{"formula": "Ga2AsSb", "sg": "Pmm2, no. 25", "xc": "LAK", "remark": "doubtful: it includes the strain energy of another functional's geometry", "heat of formation [eV per atom]": -0.3}
{"formula": "SnAuCuAg", "sg": "F-43m, no. 216", "xc": "PET-OMat-S (machine-learned potential)", "heat of formation [eV per atom]": 0.0}
{"formula": "ilmenite TiNiO3", "xc": "r²SCAN", "largest local magnetic moment (spin contribution) [μB]": 1.670, "lab value": "ordered moment = 2.25 μB (for Ni)"}
{"formula": "CSiO4", "sg": "P-3m1, no. 164", "xc": "GGA-PBE", "remark": "doubtful", "harmonic mean of the directional hole effective masses [m₀]": 1.295}
{"formula": "GaLiO2", "sg": "Pna21, no. 33", "xc": "MACE-MPA-0 (machine-learned potential)", "relative energy vs. the R-3m polymorph [meV atom⁻¹]": -59.66}
{"formula": "Cu4Ni13Tm6", "sg": "Im-3m, no. 229", "xc": "GGA-PBE", "volume [A^3/atom]": 15}
{"formula": "Co6HfGe6", "sg": "P6/mmm, no. 191", "case": "-1.2% biaxial strain in the (0001) plane", "xc": "GGA-PBEsol", "density of states N(E) averaged over approximately EF ± 0.4 eV [states/eV per atom]": 0.687, "energy difference ΔE with respect to the unstrained lattice [meV atom⁻¹]": 4.535, "mean in-plane stress σ∥ (positive = tensile) [GPa]": -4.784}
{"formula": "InSc6YN8", "sg": "Pmm2, no. 25", "case": "+1.5% biaxial strain in the (001) plane, other dimensions held", "xc": "GGA-PBE", "theoretical band-gap energy [eV]": 0.3}